C12H10CrO3S (P21) was studied in r²SCAN+rVV10, where its size of the S NMR quadrupolar coupling CQ equals 47.0 MHz and its highest pure quadrupole resonance frequency of sulfur equals 24.9 MHz. ordered Sr0.5Ca0.5Al (Amm2) was studied in r²SCAN, where its unscreened Drude plasma frequency ħω_p equals 3.31 eV, its minimum principal-axis bare plasma energy ħω_p,min equals 2.62 eV, its lowest plasmon frequency equals 10.94 eV, its localised surface plasmon Q factor (−ε1/ε2) for 633 nm light equals 0.20, its solar absorptivity of the opaque material equals 47 % and its visible light transmittance of a 10 nm film equals 39 %. Within r²SCAN+rVV10, C12H12AgK5N2O22S4 (P-1) is found to have an average Bader charge of S of 3.39 e. Ti3MoSn2 (Cmmm) was studied in r²SCAN, where its total magnetic moment per atom equals 0.00 Bohr magnetons per atom. Ta4FeSi (P4/mcc) was studied in r²SCAN, where its worst-axis ρ0λ equals 30.1 ×10⁻¹⁶ Ω m². Within r²SCAN, Ta2NbFe8Ga (P3m1) is found to have a nearest-neighbour Fe–Fe distance of 2.37 angstrom, a nearest-neighbour Fe–Ga distance of 2.78 angstrom, a nearest-neighbour Ta–Fe distance of 2.78 angstrom and a nearest-neighbour Nb–Fe distance of 2.80 angstrom. Within r²SCAN shifted to the HSE06 gap, Rh2S3 (R-3c) is found to have a theoretical excess of the optical onset over the energy gap of 0.20 eV, an optical absorption edge at 10 μm⁻¹ (direct transitions only) of 1.79 eV, an optical absorption coefficient for vertical transitions at a wavelength of 589 nm of 43 per μm and a maximum theoretical PV efficiency for a 0.5-micrometer-thick absorber (direct absorption only) of 26.7 %. Within r²SCAN, InAlO3 (R-3) is found to have an elastic stiffness C11 of 374 GPa, an elastic stiffness C12 of 160 GPa, an elastic stiffness C13 of 121 GPa, an elastic stiffness C33 of 343 GPa, an elastic stiffness C44 of 87.8 GPa and an elastic stiffness C14 of 15.2 GPa. Within r²SCAN, KNpB12 (Fm-3m) is found to have a magnitude of ms(Np) with SOC of 3.58 μ_B. SrLaZn4 (P6/mmm) was studied in r²SCAN, where its ε″ (interband, 3 eV) equals 6.9 and its ε″ (interband, 5 eV) equals 7.0. Within r²SCAN+rVV10, SrLaAsSe (R3m) is found to have a bandgap pressure coefficient αP of -42.9 meV/GPa, a theoretical volume deformation potential of the band gap aV of 2.38 eV, a theoretical volume deformation potential of the minimum direct band gap of 2.39 eV and a hydrostatic bulk modulus of 55.5 GPa. Within r²SCAN, TiMn3Rh4 (P4/mmm) is found to have an EFG tensor eigenvalue Vzz for Ti of 1.46 ×10²¹ V/m², an asymmetry parameter of the electric field gradient at Ti of 0.00, a size of the Ti NMR quadrupolar coupling CQ of 8.71 MHz and a highest pure quadrupole resonance frequency of titanium of 1.87 MHz. C4H6N2O4 (P-1) was studied in r²SCAN+rVV10, where its formation energy per atom equals -0.63 eV atom⁻¹. Within r²SCAN shifted to the HSE06 gap, K4CrO4(NO3)2 (P21/c) is found to have a n(0) of 1.68, an ε∞ of 2.81, a n(589 nm) of 1.71, a double refraction at long wavelengths of 0.067, a Δn(589 nm) of 0.071 and an Abbe number Vd of 28. La2Rh3IrSi4 (P-4m2) was studied in r²SCAN, where its ratio of absorption cross-section to particle volume for a small sphere suspended in water at wavelengths of 400 to 700 nm equals 17 μm²/μm³ and its ratio of absorption cross-section to particle volume for a small sphere suspended in water at wavelengths of 700 to 1350 nm equals 7.0 μm²/μm³. Within r²SCAN+rVV10 shifted to the HSE06 gap, CuInGa4Se8 (P-42m) is found to have a n(0) of 2.73, an ε∞ of 7.46, a n(589 nm) of 3.01, a double refraction at long wavelengths of 0.062, a Δn(589 nm) of 0.163 and an optical absorption edge at 1 μm⁻¹ (direct transitions only) of 1.54 eV. Ni15PtGe4 (P4/mmm) was studied in r²SCAN, where its V/N equals 11.2 Å³ per atom. MnPtCu2 (P4/mmm) was studied in r²SCAN, where its unscreened Drude plasma frequency ħω_p equals 5.56 eV, its minimum principal-axis bare plasma energy ħω_p,min equals 5.45 eV, its localised surface plasmon Q factor (−ε1/ε2) for 633 nm light equals 0.22, its solar absorptivity of the opaque material equals 36 %, its visible light transmittance of a 10 nm film equals 17 % and its spectral width of the indefinite-permittivity range equals 0.00 eV. Within r²SCAN, LiBiCuO3 (P-1) is found to have a conduction-band effective mass of 4.30 m_0. Within r²SCAN+rVV10, AgScSnSe3 (Pnma) is found to have an effective mass of electrons along the crystallographic a axis of 0.95 m_0, an electron effective mass along the b axis of 0.97 m_0 and an electron effective mass along the c axis of 1.7 m_0. Within r²SCAN, cubic perovskite CaPdH3 is found to have an ε″ (interband, 0.5 eV) of 8.0, an ε″ (interband, 0.75 eV) of 20, an ε″ (interband, 1 eV) of 6.6, an ε″ (interband, 1.25 eV) of 2.5, an ε″ (interband, 1.5 eV) of 1.2 and an ε″ (interband, 2 eV) of 1.2. YPSe3S (P-1) was studied in r²SCAN+rVV10, where its elastic stiffness C44 equals 7.5 GPa, its elastic stiffness C55 equals 13.4 GPa, its elastic stiffness C66 equals 14.7 GPa, its elastic stiffness C14 equals 2.8 GPa, its elastic stiffness C15 equals -5.8 GPa and its elastic stiffness C16 equals -9.4 GPa. Within r²SCAN, Sc3Mg2In (P4/mmm) is found to have a size of the In NMR quadrupolar coupling CQ of 116 MHz and a highest pure quadrupole resonance frequency of indium of 19.2 MHz. Al(SeH)Se (Pm) was studied in r²SCAN+rVV10, where its nearest-neighbour H–Se distance equals 1.52 angstrom and its nearest-neighbour Al–Se distance equals 2.36 angstrom. Measurements on AlH3 (R-3c) find an optical gap of 3.72 eV (powder, UV-vis diffuse reflectance absorption edge). AlH3 (Pnnm) was studied in HSE, where its theoretical bandgap equals 4.39 eV. Within r²SCAN+rVV10, Cs6InAs3 (P21/m) is found to have a mean Cs Bader volume of 37.7 Å^3, a mean In Bader volume of 27.7 Å^3 and a mean As Bader volume of 45.4 Å^3. Within r²SCAN, Li3PtRh3O8 (R-3m) is found to have a nearest-neighbour Pt–O distance of 2.02 angstrom, a nearest-neighbour Rh–O distance of 2.06 angstrom and a nearest-neighbour Li–O distance of 2.18 angstrom. Nb2IrPd (P4/mmm) was studied in r²SCAN, where its worst-axis ρ0λ equals 9.99 ×10⁻¹⁶ Ω m². Mn5Al (Cmmm) was studied in r²SCAN, where its average Bader charge of Mn equals -0.04 e and its average Bader charge of Al equals 0.18 e. LaYS3 (Pnma) was studied in r²SCAN+rVV10, where its density of states effective mass for electrons equals 3.0 m_0, its effective DOS Nc (T = 300 K) equals 1.3e+20 per cm³, its splitting between the lowest and second-lowest conduction bands equals 0.00 eV, its valence-band hole effective mass equals 0.68 m_0, its mdh* equals 0.88 m_0 and its hole effective density of states (Nv) at 300 K equals 2.1e+19 per cm³. Within r²SCAN, MgPd2Sn2 (Pmmn) is found to have a reflectivity at 450 nm of 51 %, a reflectivity at 550 nm of 64 %, a reflectivity at 633 nm of 65 % and a reflectivity at 650 nm of 65 %. Sc4MgRhIr2 (R-3m) was studied in r²SCAN, where its EFG tensor eigenvalue Vzz for Mg equals -0.34 ×10²¹ V/m², its asymmetry parameter of the electric field gradient at Mg equals 0.00, its size of the Mg NMR quadrupolar coupling CQ equals 1.66 MHz, its highest pure quadrupole resonance frequency of magnesium equals 0.497 MHz, its EFG tensor eigenvalue Vzz for Rh equals 1.31 ×10²¹ V/m² and its asymmetry parameter of the electric field gradient at Rh equals 0.00.